Simulation summary

rock-salt NaCl (space group Fm-3m, No. 225), +1.5% biaxial strain in the (001) plane, other dimensions held | SevenNet-0+D3(BJ) (machine-learned potential) | strain energy Es 2.196 meV/atom | ⟨σ∥⟩ (tension positive) 1.034 GPa
InOF (indium oxide fluoride) (space group R-3m, No. 166) | DFT (LDA) | computed lowest direct band-gap energy E_dir 1.746 eV
cassiterite (stannic oxide), -4.5% biaxial strain in the (001) plane, other dimensions held | PET-OMAD-S (machine-learned potential) | strain energy Es 67.76 meV/atom | ⟨σ∥⟩ (tension positive) -22.27 GPa
D022 tantalum trialuminide, -1.2% biaxial strain in the (110) plane | DFT-PBEsol | computed electronic band gap 0.00 eV [lab value: unstrained TaAl3 (I4/mmm): band gap = 0 eV (metallic, no gap)]
Bi2LuO4Br (space group P4/mmm, No. 123) | DFT-PBEsol | computed lowest direct band-gap energy E_dir 1.538 eV
α-wolfram, -1% biaxial strain in the (111) plane | DFT (LDA) | computed electronic band gap 0.00 eV [lab value: unstrained W (Im-3m): band gap = 0 eV (a metal, no gap)]
GaScN2 (space group R-3m, No. 166) | DFT-PBEsol | modulus of rigidity (Hill average) 103.9 GPa | isotropic Young's modulus in the Voigt–Reuss–Hill (VRH) scheme 269.2 GPa | elastic stiffness c11 426.9 GPa | elastic stiffness c12 138.2 GPa | elastic stiffness c13 103.8 GPa
InGaN2 (space group P3m1), -3% biaxial strain in the (0001) plane, other dimensions held | GFN1-xTB (tight binding) | strain energy Es 17.64 meV/atom | ⟨σ∥⟩ (tension positive) -6.798 GPa
CuIrTa2 (space group I4/mmm, No. 139) | DFT (LDA) | ΔHf -0.21 eV/atom
CdHgS2 (space group R3m, No. 160) | DFT-PBEsol (remark: doubtful: the gap is so narrow that the bands may be crossed or inverted) | computed lowest direct band-gap energy E_dir 0.099 eV
MoWGe (space group R3m, No. 160) | PET-OMat-S (machine-learned potential) | ΔHf 0.25 eV/atom
Al2ScInN4 (space group R-3m, No. 166) | DFT-PBE | electron effective mass 0.48 m_e
Cd2CaP2 (space group P-3m1, No. 164) | DFT-PBEsol (remark: without LO-TO splitting) | highest-frequency Γ mode without LO–TO splitting 254 cm⁻¹
tetragonal Ni2BaAs2 | DFT-r2SCAN | near-Fermi-level density of states (DOS, window half-width ≈ 0.2 eV) 0.707 states/eV per atom
antifluorite dilithium selenide | r2SCAN+SOC | directional harmonic mean hole mass ⟨1/mh*⟩⁻¹ 0.604 m_e
B3 zinc(II) oxide, +2.4% uniaxial strain along [110] | PET-MAD-S 1.6 (machine-learned potential) | V/N 11.8 Å3/atom [lab value: unstrained ZnO (P63mc): volume = 11.90 Å³/atom (293 K, diffraction)]
tetragonal lead titanium oxide (space group P4mm, No. 99) | GW (G₀W₀@LDA) | computed lowest direct band-gap energy E_dir 3.946 eV
ZrHf3N4 (space group Pm-3m, No. 221) | DFT-PBEsol | ΔHf -1.95 eV/atom
PtZrGe (space group F-43m, No. 216) | WC | directional harmonic mean hole mass ⟨1/mh*⟩⁻¹ 0.404 m_e
CuTlSe2 (space group I-42d) | DFT-PBEsol | elastic stiffness c44 27.36 GPa | Poisson's ratio (Hill) 0.349 | polycrystalline longitudinal sound velocity 3.409 km s⁻¹ | polycrystalline transverse sound velocity 1.641 km s⁻¹ | elastic-constant Debye temperature TD 187.5 K
PdLi2O2 (space group Immm, No. 71), -0.75% uniaxial strain along [010] | DFT-PBE | electron effective mass 0.82 m_e
Be2TeS (space group P-4m2, No. 115) | DFT-PBEsol | polycrystalline transverse sound velocity 3.499 km s⁻¹ | elastic-constant Debye temperature TD 440.6 K
Ga2Li (space group Fm-3m, No. 225) | DFT-PBEsol | elastic-constant Debye temperature TD 175.4 K
Zn4TeSe3 (space group P-43m, No. 215) | DFT (LDA) | electron effective mass 0.09 m_e
WMoN (space group R3m), on the lattice of TaMoN | DFT-r2SCAN | resistivity–mean free path product in the basal plane 10.51 10⁻¹⁶ Ω m² | bulk resistivity × MFP, c direction 15.28 10⁻¹⁶ Ω m²
rock-salt calcium monoselenide (space group Fm-3m, No. 225), +2.4% biaxial strain in the (001) plane | PBE+D3 | strain energy Es 10.50 meV/atom | ⟨σ∥⟩ (tension positive) 2.589 GPa
fluorite-type PtAl2 (space group Fm-3m), +4.5% biaxial strain in the (110) plane | DFT-r2SCAN (remark: doubtful) | strain energy Es 29.76 meV/atom
β-gallium(III) nitride | DFT-PBEsol | modulus of rigidity (Hill average) 106.9 GPa | isotropic Young's modulus in the Voigt–Reuss–Hill (VRH) scheme 269.7 GPa | elastic stiffness c11 271.2 GPa | elastic stiffness c12 146.9 GPa | elastic stiffness c44 153.8 GPa [lab value: C11 = 285 GPa (4.7 K, picosecond acoustics); GaN (F-43m): Young's modulus = 293 GPa (film, Berkovich nanoindentation), C12 = 149 GPa (film, 515 nm, 295 K, surface Brillouin scattering), C44 = 157.7 GPa (film, 515 nm, 295 K, surface Brillouin scattering); GaN (wurtzite, P63mc): shear modulus = 121 GPa (single crystal, indentation)]
CaMg2As2 (space group P-3m1), +1.5% biaxial strain in the (0001) plane, other dimensions held | DFT-PBEsol | strain energy Es 4.342 meV/atom | ⟨σ∥⟩ (tension positive) 1.999 GPa
zinc-blende BP (space group F-43m), -1% uniaxial strain along [110] | DFT-PBEsol | lowest zone-center optical phonon frequency (negative if imaginary) 810.8 cm⁻¹ | mean κ_lat (T = 300 K) 528.9 W/(m·K) | isotopically pure lattice thermal conductivity κ_pure at 300 K, averaged over x, y and z 594.8 W/(m·K) [lab value: unstrained BP (cubic, F-43m): thermal conductivity = 500 W/(m K) (298 K)]
AgTi2 (space group I4/mmm, No. 139), +3% biaxial strain in the (001) plane | DFT-PBE | resistivity–mean free path product in the basal plane 19.22 10⁻¹⁶ Ω m² | bulk resistivity × MFP, c direction 11.97 10⁻¹⁶ Ω m² | strain energy Es 6.060 meV/atom | ⟨σ∥⟩ (tension positive) 2.299 GPa
InAlN2 (space group R-3m, No. 166) | DFT-PBEsol (remark: without LO-TO splitting) | highest-frequency Γ mode without LO–TO splitting 607 cm⁻¹